Calculated properties

- RbGeO in I4/mmm, #139, 3 GPa: LDA density of states within about 0.2 eV of the Fermi level 0.221 states/eV per atom
- Pt₇Ni in Fm3̄m, #225, uniaxially strained by -2% along [111]: optB86b-vdW density of states within about 0.2 eV of the Fermi level 1.658 states/eV per atom, spin polarisation near the Fermi level -24.37 %, largest spin moment on one atom 0.846 μB
- Pt2Cu4Al in R3m: HSE06 density of states within about 0.2 eV of the Fermi level 0.298 states/eV per atom
- LaFe2Ga in P63/mmc: AM05 density of states within about 0.2 eV of the Fermi level 1.090 states/eV per atom, spin polarisation near the Fermi level -23.07 %, largest spin moment on one atom 1.362 μB
- FeRhCo2 in P4/mmm: PBEsol density of states within about 0.2 eV of the Fermi level 1.465 states/eV per atom, mean Fermi velocity 2.597 10⁵ m/s, spin polarisation near the Fermi level -13.86 %, shear modulus (Hill average) 105.2 GPa, Young's modulus (Hill average) 264.9 GPa, elastic constant C11 284.6 GPa
- SnGePb₆ in Pmm2, #25: r²SCAN density of states within about 0.2 eV of the Fermi level 0.252 states/eV per atom
- Fe₂In₃ in P3̄m1, #164, (0001) in-plane biaxial strain of +1%: AM05 density of states within about 0.2 eV of the Fermi level 0.543 states/eV per atom, spin polarisation near the Fermi level -46.40 %, largest spin moment on one atom 2.248 μB
- Ag₄BaAs₂ in R3̄m, #166: PBEsol density of states within about 0.2 eV of the Fermi level 0.131 states/eV per atom
- As₄Te₃ in R3̄m, #166: LDA density of states within about 0.2 eV of the Fermi level 0.073 states/eV per atom
- alpha-TiPt: r²SCAN density of states within about 0.2 eV of the Fermi level 0.862 states/eV per atom, mean Fermi velocity 3.667 10⁵ m/s
- FeNiSe2 in Pnnm: r2SCAN+SOC (remark: doubtful) density of states within about 0.2 eV of the Fermi level 0.643 states/eV per atom, largest spin moment on one atom 2.667 μB, largest orbital moment on one atom, in size 0.070 μB
- Ta₅Nb₄ in Fmmm, #69, uniaxially strained by -0.75% along [010]: r²SCAN density of states within about 0.2 eV of the Fermi level 1.273 states/eV per atom
- TaFe₄Au in F4̄3m, #216: PBEsol+SOC density of states within about 0.2 eV of the Fermi level 0.632 states/eV per atom, largest spin moment on one atom 1.683 μB, largest orbital moment on one atom, in size 0.034 μB
- Mg₃Y₄Ag in P4/mmm, #123, (110) in-plane biaxial strain of -1%: HSE06 density of states within about 0.2 eV of the Fermi level 0.689 states/eV per atom
- Ti₂MoN₃ in Immm, #71, 12 GPa: LDA density of states within about 0.2 eV of the Fermi level 0.428 states/eV per atom
- Nb₂Se in P4/nmm, #129, (001) in-plane biaxial strain of -2%: HSE06+D3(BJ) density of states within about 0.2 eV of the Fermi level 0.428 states/eV per atom, energy relative to the unstrained cell 18.10 meV/atom, mean in-plane stress, positive in tension -8.798 GPa
- Rb₂TaBr₆ in Fm3̄m, #225: HSE06 density of states within about 0.2 eV of the Fermi level 0.987 states/eV per atom
- Cr₄Zn₂CN in P3̄m1, #164: PBEsol+SOC density of states within about 0.2 eV of the Fermi level 0.801 states/eV per atom
- NbSnS2Se2 in C2/m, +4.5% shear strain between [010] and [001]: r2SCAN+D3(BJ) density of states within about 0.2 eV of the Fermi level 0.421 states/eV per atom, energy relative to the unstrained cell 6.426 meV/atom, shear stress 1.941 GPa
- CuHfN₂ in I4₁/amd, #141: r²SCAN density of states within about 0.2 eV of the Fermi level 0.309 states/eV per atom
- Pt₂ZnPb₂ in P3̄m1, #164: TM density of states within about 0.2 eV of the Fermi level 0.428 states/eV per atom
- Zr₂Si in I4/mmm, #139: WC density of states within about 0.2 eV of the Fermi level 0.593 states/eV per atom
- ScHfPb in P4/nmm, #129: LDA density of states within about 0.2 eV of the Fermi level 0.655 states/eV per atom
- Pt₄GeTe₅ in R3̄m, #166, (112̄0) in-plane biaxial strain of +2.4%: PBEsol density of states within about 0.2 eV of the Fermi level 0.490 states/eV per atom, energy relative to the unstrained cell 11.75 meV/atom, mean in-plane stress, positive in tension 3.456 GPa
- ε-Ti2N in P42/mnm: AM05 density of states within about 0.2 eV of the Fermi level 0.477 states/eV per atom
- NiNb2S4Se2 in C2/m: r2SCAN+rVV10 density of states within about 0.2 eV of the Fermi level 0.174 states/eV per atom
- Si in I4/mmm, #139: optB88-vdW density of states within about 0.2 eV of the Fermi level 0.438 states/eV per atom
- HfZr₃NbN₅ in Imm2, #44, +6.75% shear, axes [001] and [010]: PBEsol density of states within about 0.2 eV of the Fermi level 0.357 states/eV per atom, energy relative to the unstrained cell 19.72 meV/atom, shear stress 7.995 GPa
- Ni3Sn-type Mn₃Sn: r²SCAN density of states within about 0.2 eV of the Fermi level 0.793 states/eV per atom, spin polarisation near the Fermi level -53.64 %, largest spin moment on one atom 3.830 μB; vs observed: ordered moment 3 μB (hexagonal, AB-stacked breathing kagome, for Mn, neutron diffraction)
- WRu₂Co in Pmm2, #25, fixed NbRu₂Co cell: r²SCAN density of states within about 0.2 eV of the Fermi level 0.787 states/eV per atom
- LaCu5 in F-43m: BEEF-vdW density of states within about 0.2 eV of the Fermi level 0.554 states/eV per atom
- VCu₃ in P4/mmm, #123: rev-vdW-DF2 density of states within about 0.2 eV of the Fermi level 0.737 states/eV per atom, mean Fermi velocity 3.635 10⁵ m/s